First-principles data

GGA-PBE predicts that Mn₃Co₃AsSbP in P6̄, #174 has a calculated band gap of 0.0 eV.
B3LYP+D3(BJ)-ATM predicts that La₄Y₂O₉ in R3, #146 has a calculated band gap of 5.9 eV.
PBE0 gives baddeleyite titanium dioxide a calculated band gap of 4.5 eV. Measurements on TiO2 (phase not stated) find a band gap of 3.2 eV (bulk).
HSE06@PBE gives Al₂O₃ (aluminum oxide) in Pnnm, #58 (P = 8 GPa) a calculated band gap of 5.5 eV. In the lab, Al2O3 (α, R-3c) at ambient pressure shows a band gap of 8.8 eV (300 K).
GGA-PBE predicts that BaNbO₂S in P4/mmm, #123 has a calculated band gap of 0.0 eV.
PBEsol0 predicts that β-silicon nitride (at 4 GPa, initial structure P63) has a calculated band gap of 6.5 eV. When Si3N4 (amorphous) at ambient pressure is measured, the band gap is 4.8 eV (photoelectron spectroscopy).
GW (G₀W₀@PBE) predicts that SnSi2Ge3 in Imm2 (+1.2% biaxial strain in the (001) plane) has a calculated band gap of 0.6 eV.
HSE gives BaAuInAs2 in P3m1 (-3% uniaxial strain along [0001]) a calculated band gap of 0.0 eV.
r²SCAN predicts that BaS₂ (barium disulfide) in Cmmm, #65 has a calculated band gap of 1.3 eV. Measurements on BaS2 (C2/c) find a band gap of 2.72 eV (nanostructure, diffuse reflectance).
SCAN predicts that MgPbZn₂Te₄ in P4̄m2, #115 (at the lattice parameters of MgCdZn₂Te₄) has a calculated band gap of 1.0 eV.
LDA predicts that ScAl₄GaN₆ in P3m1, #156 has a calculated band gap of 2.6 eV.
r²SCAN gives Nb₂V₂WMo in C2/m, #12 a calculated band gap of 0.0 eV.